revPBE+D3 gives beta-NaFeO2-type lithium gallium diselenide a formation energy of -0.90 eV per atom.

DFT-r2SCAN predicts that Ni2ZrAl (Fm-3m) has a formation energy of -0.61 eV per atom.

revTPSS predicts that A15 triniobium germanide (Pm-3n) has a formation energy of -0.37 eV per atom.

DFT-r2SCAN predicts that BaHgSe2 (Pmc21) has a formation energy of -1.37 eV per atom.

PBE+D3 gives monoclinic Co2Na7O6 (C2/c) a formation energy of -1.31 eV per atom.

DFT-HSE06 predicts that cubic barium lithium fluoride (Pm-3m) has a formation energy of -3.63 eV per atom.

B3LYP gives tetragonal Ag2Y (I4/mmm) a formation energy of -0.40 eV per atom. In the lab, Ag2Y (I4/mmm) shows a formation enthalpy of -79.8 kJ/mol, or -0.2757 eV/atom (high-temperature direct synthesis calorimetry).

BEEF-vdW predicts that InBr (Cmcm) has a formation energy of -0.78 eV per atom. Experiment gives InBr (Cmcm) a formation enthalpy of -41.9 kcal/mol (298 K).